Benchmark for Ag7PSe6 (P213)

Volume. Calculations give 22.69 Å³/atom with DFT-r2SCAN. Measurements give 22.32 Å³/atom (293 K, diffraction).